| Crystal | Symmetry | System | expt. | Functional | Remark | Result |
|---|---|---|---|---|---|---|
| Pd2Ge | P63/mmc, #194 | at p = 2.5 GPa | - | PBE | - | DOS near E_F (about ±0.2 eV) 0.541 states/eV per atom |
| TaNbV4 | F-43m, #216 | - | - | LDA | - | DOS near E_F (about ±0.2 eV) 1.485 states/eV per atom |
| SiGe | P63/mmc | - | - | GFN1-xTB (tight binding) | - | DOS near E_F (about ±0.2 eV) 0.495 states/eV per atom; mean Fermi velocity ⟨v_F⟩ 6.305 10⁵ m/s; structural energy difference relative to the R-3m form 371.7 meV/atom |
| In2Sb2Se3Te3 | Imm2, #44 | -2% axial strain in the [001] direction | - | PBEsol | doubtful | DOS near E_F (about ±0.2 eV) 0.380 states/eV per atom |
| Ni3Fe | R-3m, #166 | (0001)-plane biaxial strain: +2%, cell clamped out of plane | unstrained Ni3Fe (phase not stated): ordered moment 2.91 μB (for Fe) | PBEsol | - | DOS near E_F (about ±0.2 eV) 1.247 states/eV per atom; mean Fermi velocity ⟨v_F⟩ 2.608 10⁵ m/s; spin polarization near the Fermi level -70.67 %; maximum local spin moment 2.524 μB; energy relative to the unstrained structure 12.82 meV/atom; mean in-plane stress σ_∥ (positive = tensile) 9.530 GPa |
| Ni2Si3 | P-3m1 | on the lattice of Ni2Ga3 | - | PBE | - | DOS near E_F (about ±0.2 eV) 0.520 states/eV per atom |
| NbRuCuAl | Pmmm, #47 | +1.6% (001) biaxial strain | - | r²SCAN | - | DOS near E_F (about ±0.2 eV) 0.461 states/eV per atom; mean Fermi velocity ⟨v_F⟩ 5.344 10⁵ m/s; energy relative to the unstrained structure 9.295 meV/atom; mean in-plane stress σ_∥ (positive = tensile) 6.390 GPa |
| rock-salt CdSe | - | - | - | PBEsol+SOC | - | DOS near E_F (about ±0.2 eV) 0.315 states/eV per atom; mean Fermi velocity ⟨v_F⟩ 3.984 10⁵ m/s |
| Nb3Sn | Pm-3m, #221 | at p = 3 GPa | - | rSCAN | - | DOS near E_F (about ±0.2 eV) 0.936 states/eV per atom; mean Fermi velocity ⟨v_F⟩ 3.086 10⁵ m/s |
| B27 FeB | - | alternating spin-up and spin-down (010) planes | FeB (Pnma): ordered moment 1.1 μB (for Fe, 4 K, magnetisation) | LDA | - | DOS near E_F (about ±0.2 eV) 0.982 states/eV per atom; maximum local spin moment 0.888 μB |
| CoB | Pnma, #62 | -1.5% (001) biaxial strain | - | PBEsol | doubtful | DOS near E_F (about ±0.2 eV) 0.144 states/eV per atom |
| RuNbO4 | Cmmm, #65 | lattice parameters set to VNbO4 values | - | WC | - | DOS near E_F (about ±0.2 eV) 0.556 states/eV per atom; spin polarization near the Fermi level -34.59 %; maximum local spin moment 0.655 μB |
| Cr3RuCN3 | P3m1, #156 | - | - | PBE | - | DOS near E_F (about ±0.2 eV) 0.701 states/eV per atom |
| W3GeSi5 | Imm2, #44 | +0.75% [100]/[001] shear strain | - | PBE | doubtful | DOS near E_F (about ±0.2 eV) 0.112 states/eV per atom |
| NbWSe3Te | P3m1, #156 | +2.25% (0001) biaxial strain | - | LDA | - | DOS near E_F (about ±0.2 eV) 0.567 states/eV per atom |
| NiSbTe4 | P2/m, #10 | -1.6% (010) biaxial strain | - | PBE+D3(BJ) | - | DOS near E_F (about ±0.2 eV) 0.597 states/eV per atom; energy relative to the unstrained structure 4.705 meV/atom; mean in-plane stress σ_∥ (positive = tensile) -1.838 GPa |
| TaNbSe5 | Amm2, #38 | at p = 0.5 GPa | - | PBEsol | - | DOS near E_F (about ±0.2 eV) 0.579 states/eV per atom |
| B2 ScRu | - | at p = 2 GPa | - | PBE | - | DOS near E_F (about ±0.2 eV) 0.933 states/eV per atom; mean Fermi velocity ⟨v_F⟩ 5.094 10⁵ m/s |
| Sc2PBr | P4/mmm | - | - | rSCAN | - | DOS near E_F (about ±0.2 eV) 1.147 states/eV per atom; mean Fermi velocity ⟨v_F⟩ 2.738 10⁵ m/s |
| Co3NiSi4 | R3 | - | - | LDA | - | DOS near E_F (about ±0.2 eV) 0.376 states/eV per atom |
| CoNiAu2Sn4 | C2/m, #12 | -1.5% (001) biaxial strain | - | r²SCAN | - | DOS near E_F (about ±0.2 eV) 0.457 states/eV per atom; energy relative to the unstrained structure 4.233 meV/atom; mean in-plane stress σ_∥ (positive = tensile) -2.313 GPa |
| Cr2CN | R-3m | spins alternating (11-20) planes | - | AM05 | - | DOS near E_F (about ±0.2 eV) 1.000 states/eV per atom; maximum local spin moment 1.397 μB |
| L10 MnGa | P4/mmm | at 3 GPa | - | AM05 | - | DOS near E_F (about ±0.2 eV) 0.492 states/eV per atom; mean Fermi velocity ⟨v_F⟩ 5.006 10⁵ m/s; spin polarization near the Fermi level -29.38 %; maximum local spin moment 2.483 μB |
| GeBiSbTe4 | R3m, #160 | +2% (0001) biaxial strain | - | PBEsol | doubtful | DOS near E_F (about ±0.2 eV) 0.270 states/eV per atom |